crystal; space group; system; experiment; functional; remark; result
calcium nickel selenide (CaNi₂Se₄); Fd3̄m; -; -; MACE-MPA-0 (machine-learned potential); -; compression modulus 61 GPa
TaWSe2S2; P3m1; -; -; r²SCAN+rVV10; -; average DOS within approximately ±0.2 eV of the Fermi level 0.409 states/eV per atom
rubidium palladium telluride (Rb₂PdTe₂); Immm; -1.5% equibiaxial strain in (001); -; PBE; -; mean atomic volume 36 A^3/atom
Al₂YBN₄; Pm; -; -; PBE; -; mean bond length between the Y site and its 4 nearest neighbours 2.379 Å
Se; P3₁21; -; -; LDA; doubtful: the gap is so narrow that the bands may be inverted; electron effective mass 0.05 m_0
Ge₂SeTe; P4/mmm; -; -; r²SCAN; -; E_f 0.0 eV per atom
SnGe₅N₈; R3̄m; at 4 gigapascals; -; LDA; -; mean atomic volume 10 A^3/atom
Fe₂Pt₃Ni₃ intermetallic; P4mm; uniaxial strain ∥ [001]: -1%; -; PBEsol; -; "average DOS within approximately ±0.2 eV of the Fermi level 0.879 states/eV per atom; spin polarisation in the vicinity of the Fermi level -54.11 %; maximum local spin moment 3.058 Bohr magnetons; E_strain 0.894 meV/atom"
MnGa intermetallic; P2₁3; -; -; PBE; -; "average DOS within approximately ±0.2 eV of the Fermi level 0.872 states/eV per atom; spin polarisation in the vicinity of the Fermi level -27.11 %; maximum local spin moment 2.789 Bohr magnetons"
In4Te3S; Cmmm; -0.8% biaxial strain in the (001) plane; -; PET-MAD-S 1.6 (machine-learned potential); -; mean atomic volume 31 A^3/atom
tantalum chromium niobium carbide (Ta₂Cr₃NbC₆); Pmmm; uniaxial strain ∥ [010]: -0.75%; -; LAK; -; "average DOS within approximately ±0.4 eV of the Fermi level 0.232 states/eV per atom; spin polarisation in the vicinity of the Fermi level 28.98 %; maximum local spin moment 2.580 Bohr magnetons"
B1 NaI; -; -; volume = 33.90 Å³/atom (diffraction); SevenNet-0 (machine-learned potential); -; mean atomic volume 35 A^3/atom